First-principles data

1. trigonal Ge8Si3Sn (P3m1, trigonal): r²SCAN unit-cell parameter a 4.006 Å, unit-cell edge length c 19.88 Å, theoretical density 4.712 g/cm^3, ⟨dNN⟩ 2.440 Å
2. tetragonal AuGaMg2Se4 (I-42m, tetragonal): HSE unit-cell parameter a 5.966 Å, unit-cell edge length c 11.44 Å, theoretical density 5.147 g/cm^3, ⟨dNN⟩ 2.485 Å, shortest Mg–neighbor distance in the first coordination shell 2.571 Å, longest center-to-vertex distance in the Mg coordination polyhedron 2.571 Å
3. tetragonal In2LiSbTe2 (I-4m2, tetragonal), +0.75% biaxial strain in the (110) plane: HSE unit-cell parameter a 4.560 Å, unit-cell edge length c 19.62 Å, theoretical density 4.994 g/cm^3, ⟨dNN⟩ 2.793 Å, shortest Li–neighbor distance in the first coordination shell 2.769 Å, longest center-to-vertex distance in the Li coordination polyhedron 2.769 Å
4. trigonal Br6CsHgY (P312, trigonal), at 1 GPa: r²SCAN unit-cell parameter a 7.328 Å, unit-cell edge length c 7.306 Å, theoretical density 4.407 g/cm^3, ⟨dNN⟩ 2.876 Å, shortest Y–neighbor distance in the first coordination shell 2.795 Å, longest center-to-vertex distance in the Y coordination polyhedron 2.795 Å
5. cubic MoV2W (Fm-3m, cubic), at 1.5 GPa: r²SCAN unit-cell parameter a 6.110 Å, theoretical density 11.11 g/cm^3, ⟨dNN⟩ 2.646 Å, shortest W–neighbor distance in the first coordination shell 2.646 Å, longest center-to-vertex distance in the W coordination polyhedron 2.646 Å, relative change in volume ΔV/V0 -0.597 %
6. monoclinic CoSi2Zr2 (C2/m, monoclinic): r²SCAN unit-cell parameter a 9.917 Å, lattice constant b 3.870 Å, unit-cell edge length c 9.440 Å, theoretical density 6.217 g/cm^3, ⟨dNN⟩ 2.464 Å, lattice angle β of the conventional cell 118.7 deg
7. Al2SbBi (P-4m2): r²SCAN unit-cell parameter a 4.431 Å, unit-cell edge length c 6.273 Å, theoretical density 5.188 g/cm^3, ⟨dNN⟩ 2.702 Å, average distance d_avg from Al to the 4 nearest atoms 2.714 Å
8. MgY2Al (Fm-3m): r²SCAN unit-cell parameter a 7.364 Å, theoretical density 3.811 g/cm^3, ⟨dNN⟩ 3.189 Å
9. rhombohedral SbScSnTe4 (R3m, rhombohedral): r²SCAN+rVV10 unit-cell parameter a 4.270 Å, unit-cell edge length c 41.66 Å, theoretical density 6.026 g/cm^3, ⟨dNN⟩ 2.979 Å
10. tetragonal Al2MoPt (P4/mmm, tetragonal), -3% biaxial strain in the (001) plane: r²SCAN unit-cell parameter a 4.042 Å, unit-cell edge length c 3.530 Å, theoretical density 9.932 g/cm^3, ⟨dNN⟩ 2.683 Å, shortest Pt–neighbor distance in the first coordination shell 2.683 Å, longest center-to-vertex distance in the Pt coordination polyhedron 3.530 Å
11. cubic CoLa3Sn (Pm-3m, cubic), -1.6% biaxial strain in the (111) plane: r²SCAN unit-cell parameter a 5.245 Å, theoretical density 6.844 g/cm^3, ⟨dNN⟩ 2.833 Å, shortest La–neighbor distance in the first coordination shell 2.622 Å, longest center-to-vertex distance in the La coordination polyhedron 2.622 Å, strain along the (111) plane normal 0.963 %
12. TaWGeSi3 (P4mm): r²SCAN unit-cell parameter a 3.267 Å, unit-cell edge length c 8.065 Å, theoretical density 10.07 g/cm^3, ⟨dNN⟩ 2.639 Å, shortest Ta–neighbor distance in the first coordination shell 2.663 Å, longest center-to-vertex distance in the Ta coordination polyhedron 2.734 Å
13. Mn3Si (Fm-3m): GGA-PBEsol (remark: doubtful) unit-cell parameter a 5.564 Å, theoretical density 7.439 g/cm^3, ⟨dNN⟩ 2.409 Å, shortest Si–neighbor distance in the first coordination shell 2.409 Å, longest center-to-vertex distance in the Si coordination polyhedron 2.409 Å [experiment: a = 5.728 Å (DO3, powder, X-ray diffraction), density = 6.6 g/cm³ (cubic)]
14. orthorhombic GeSi4Sn3 (Cmm2, orthorhombic): r²SCAN unit-cell parameter a 8.243 Å, lattice constant b 8.350 Å, unit-cell edge length c 5.934 Å, theoretical density 4.400 g/cm^3, ⟨dNN⟩ 2.490 Å, shortest Si–neighbor distance in the first coordination shell 2.427 Å
15. tetragonal MnPt (P4/mmm, tetragonal), +0.8% uniaxial strain along [001]: r²SCAN (remark: doubtful: the run may have ended in a false, metastable or unconverged electronic or spin state) unit-cell parameter a 2.832 Å, unit-cell edge length c 3.690 Å [experiment: unstrained MnPt (β1, primitive tetragonal, P4/mmm): a = 2.827 Å (50 at.% Pt, c/a = 1.298, X-ray diffraction)]
16. Cd6SSe5 (P3m1): r²SCAN unit-cell parameter a 4.310 Å, unit-cell edge length c 21.09 Å, theoretical density 5.392 g/cm^3, ⟨dNN⟩ 2.626 Å
17. tetragonal CoNi2 (I4/mmm, tetragonal), +1% biaxial strain in the (001) plane: r²SCAN unit-cell parameter a 2.471 Å, unit-cell edge length c 10.47 Å, theoretical density 9.162 g/cm^3, ⟨dNN⟩ 2.464 Å, shortest Ni–neighbor distance in the first coordination shell 2.464 Å, longest center-to-vertex distance in the Ni coordination polyhedron 2.479 Å
18. V2GaC (P63/mmc): r²SCAN unit-cell parameter a 2.917 Å, unit-cell edge length c 12.79 Å, theoretical density 6.471 g/cm^3, ⟨dNN⟩ 2.180 Å, shortest Ga–neighbor distance in the first coordination shell 2.692 Å, longest center-to-vertex distance in the Ga coordination polyhedron 2.917 Å [experiment: a = 2.93, c = 12.84 Å (MAX phase), density = 6.39 g/cm³ (theoretical density from lattice parameters)]
19. rhombohedral As2BaO11Ta2 (R-3m, rhombohedral), -1.2% biaxial strain in the (11-20) plane: r²SCAN unit-cell parameter a 5.418 Å, unit-cell edge length c 28.61 Å, theoretical density 5.598 g/cm^3, ⟨dNN⟩ 1.814 Å, longest center-to-vertex distance in the O coordination polyhedron 1.888 Å, strain along the (11-20) plane normal 0.766 %
20. orthorhombic CaCdCu4O6 (Pmm2, orthorhombic), +1.5% biaxial strain in the (100) plane: r²SCAN unit-cell parameter a 4.004 Å, lattice constant b 10.16 Å, unit-cell edge length c 3.607 Å, theoretical density 5.685 g/cm^3, ⟨dNN⟩ 1.939 Å, longest center-to-vertex distance in the Cu coordination polyhedron 2.007 Å
21. orthorhombic CaSe4TeZn4 (Imm2, orthorhombic): r²SCAN unit-cell parameter a 4.163 Å, lattice constant b 4.167 Å, unit-cell edge length c 30.07 Å, theoretical density 4.744 g/cm^3, ⟨dNN⟩ 2.529 Å, shortest Ca–neighbor distance in the first coordination shell 2.798 Å
22. hexagonal O2RbSc (P63/mmc, hexagonal), at 3 GPa: r²SCAN unit-cell parameter a 3.223 Å, unit-cell edge length c 12.66 Å, theoretical density 4.737 g/cm^3, ⟨dNN⟩ 2.311 Å, minimum pair distance r_min around Sc sites 2.148 Å [experiment: O2RbSc (P63/mmc) at ambient pressure: a = 3.251, c = 12.786 Å (diffraction)]
23. orthorhombic CuInSSe (I212121, orthorhombic): GGA-PBEsol unit-cell parameter a 5.611 Å, lattice constant b 5.622 Å, unit-cell edge length c 11.34 Å, theoretical density 5.376 g/cm^3, ⟨dNN⟩ 2.363 Å
24. rhombohedral BrIPb (R-3m, rhombohedral), +2% biaxial strain in the (0001) plane: HSE06+D3 unit-cell parameter a 4.630 Å, unit-cell edge length c 40.02 Å, theoretical density 5.552 g/cm^3, ⟨dNN⟩ 3.161 Å, shortest I–neighbor distance in the first coordination shell 3.243 Å, longest center-to-vertex distance in the I coordination polyhedron 3.243 Å
25. tetragonal GaNi2Pt (I-4m2, tetragonal): r²SCAN unit-cell parameter a 3.751 Å, unit-cell edge length c 7.117 Å, theoretical density 12.68 g/cm^3, ⟨dNN⟩ 2.585 Å
26. Y4AsP2Se (P2/m), -0.75% biaxial strain in the (001) plane: r²SCAN unit-cell parameter a 6.961 Å, lattice constant b 4.018 Å, unit-cell edge length c 7.066 Å, theoretical density 5.082 g/cm^3, ⟨dNN⟩ 2.825 Å, shortest Se–neighbor distance in the first coordination shell 2.916 Å
27. rhombohedral GePb2Sn (R-3m, rhombohedral): GGA-PBEsol unit-cell parameter a 4.605 Å, unit-cell edge length c 45.52 Å, theoretical density 7.218 g/cm^3, ⟨dNN⟩ 2.751 Å
28. CsH2I (Pmmn), +1.6% biaxial strain in the (001) plane: r²SCAN unit-cell parameter a 5.588 Å, lattice constant b 5.784 Å, unit-cell edge length c 7.999 Å, theoretical density 3.364 g/cm^3, ⟨dNN⟩ 1.979 Å, shortest Cs–neighbor distance in the first coordination shell 3.300 Å
29. orthorhombic PRu (Cmcm, orthorhombic): GGA-PBEsol unit-cell parameter a 3.545 Å, lattice constant b 7.661 Å, unit-cell edge length c 4.369 Å, theoretical density 7.392 g/cm^3, ⟨dNN⟩ 2.272 Å [experiment: PRu (Pnma): density = 8.194 g/cm³ (x-ray)]
30. BeZnTe2 (R3m), +1.5% biaxial strain in the (0001) plane: r²SCAN unit-cell parameter a 4.228 Å, unit-cell edge length c 20.31 Å, theoretical density 5.221 g/cm^3, ⟨dNN⟩ 2.515 Å, shortest Te–neighbor distance in the first coordination shell 2.444 Å, longest center-to-vertex distance in the Te coordination polyhedron 2.637 Å
31. rhombohedral AsPSc2 (R-3m, rhombohedral): r²SCAN unit-cell parameter a 3.818 Å, unit-cell edge length c 18.74 Å, theoretical density 4.124 g/cm^3, ⟨dNN⟩ 2.688 Å
32. rhombohedral AlBN2 (R3m, rhombohedral), +0.75% uniaxial strain along [0001]: r²SCAN unit-cell parameter a 2.845 Å, unit-cell edge length c 28.11 Å, theoretical density 3.329 g/cm^3, ⟨dNN⟩ 1.658 Å, shortest Al–neighbor distance in the first coordination shell 1.801 Å, longest center-to-vertex distance in the Al coordination polyhedron 1.887 Å